DFT results

WC predicts that RbKNaLiTe2 in #25 (remark: doubtful: it includes the strain energy of another functional's geometry) has an energy of mixing from K2NaLiTe2 and Rb2NaLiTe2 in the P-4m2 structure of 2.666 meV/atom.

GGA-PBEsol predicts that CaRhAsF in #129 has a volume of 16 Å³ per atom.

optB88-vdW predicts that indium on the scandium site (12-fold site) in Sc3AsTe in #11 (1 of 18 replaced) (remark: doubtful: it includes the strain energy of another functional's geometry) has a substitution energy of 0.7 eV.

HSE03 predicts that the (10-11) surface plane of Lu2O3 in #167 (t_film = 9.2 Å) has a theoretical smallest direct gap of 4.064 eV. Experimentally, bulk Lu2O3 (Ia-3) has a band gap of 5.5 eV (optical edge).

optB88-vdW gives the (010) surface of In5N2P3 in Cm (5.8 Å film) an electron affinity of 4.5 eV.

r²SCAN predicts that PdAu4In in #2 has a density of states within about 0.4 eV of the Fermi level of 0.314 states/eV per atom.

HISS gives Ti substituting for Ge in post-perovskite MgGeO3 in Cmcm (1 in 6) a theoretical widest gap near the Fermi level of 5.305 eV and a theoretical gap between filled and empty levels of 5.305 eV. Experimentally, undoped MgGeO3 (Pbca) has an optical gap of 5.68 eV (polycrystal, 295 K, diffuse reflectance).

HISS gives the (010) surface plane of GaAlAsSb in #25 (t_film = 14.6 Å) a theoretical smallest direct gap of 1.705 eV.

GGA-PBEsol predicts that the (001) surface plane of RuPS in #14 (t_film = 10.8 Å) has a surface energy of 1.0 J/m².

r²SCAN predicts that fluorine on the oxygen site in NiPtO3 in #148 (1 of 24 replaced) (remark: not the ground state; doubtful) has a net spin moment of the cell of 17 μB.

GGA-PBEsol gives a neutral Pt-on-Mg antisite in Mg2Pt9Ni in P4/mmm (48-atom cell) a density of states within about 0.4 eV of the Fermi level of 1.026 states/eV per atom, a spin polarisation near the Fermi level of -2.20 % and a largest spin moment on one atom of 0.427 μB.

GGA-PBEsol gives indium on the germanium site (site 1 of 6) in SnGe15 in #111 (6.67% In doping) a density of states within about 0.4 eV of the Fermi level of 0.162 states/eV per atom.